Mg2NiN2 [C2/m] was studied in r2SCAN meta-GGA, where its enthalpy of formation equals -0.50 eV atom⁻¹.
Within WC, Ru<sub>2</sub>CuAl<sub>3</sub> [Cmmm, orthorhombic] (remark: doubtful: it includes the strain energy of another functional's geometry) is found to have an enthalpy of formation of -0.59 eV atom⁻¹.
Within DFT (PBEsol), NaGaSi [P4/nmm, tetragonal] is found to have an enthalpy of formation of -0.05 eV atom⁻¹.
Within SevenNet-0 (machine-learned potential), Li4OBr2 [I4/mmm] is found to have an enthalpy of formation of -1.72 eV atom⁻¹.
strontium orthoplumbate [I4/mmm, tetragonal] was studied in r2SCAN meta-GGA, where its enthalpy of formation equals -2.19 eV atom⁻¹. Experimentally, Sr2PbO4 (Pbam) has a formation enthalpy of -1565 kJ/mol (powder, 298.15 K, isoperibol solution calorimetry in 6M HCl).
Within r2SCAN+D4, KAgCdS<sub>2</sub> [P2/c, monoclinic] (remark: doubtful: it includes the strain energy of another functional's geometry) is found to have an enthalpy of formation of -0.83 eV atom⁻¹.
Within DFT-LDA, Ta<sub>2</sub>Mo<sub>3</sub>Ni [R-3m, rhombohedral] (remark: doubtful: it includes the strain energy of another functional's geometry) is found to have an enthalpy of formation of 0.01 eV atom⁻¹.
Pd<sub>5</sub>Ge<sub>2</sub>Si<sub>3</sub> [P4/mmm, tetragonal] was studied in r2SCAN meta-GGA, where its enthalpy of formation equals -0.21 eV atom⁻¹.